Calculated properties

ε-zinc hydroxide
functional: r2SCAN+rVV10
volume: 10 Å³ per atom
lab value: volume = 10.72 Å³/atom (298 K, diffraction)

Tl3PO4 (P63)
functional: r2SCAN
elongation of the equilibrium shape: 1.85
flatness of the equilibrium shape: 1
mean surface energy of the equilibrium shape: 0.20 J/m²
formation energy of a 5 nm particle: -1.646 eV per atom
sphericity of the equilibrium shape: 0.88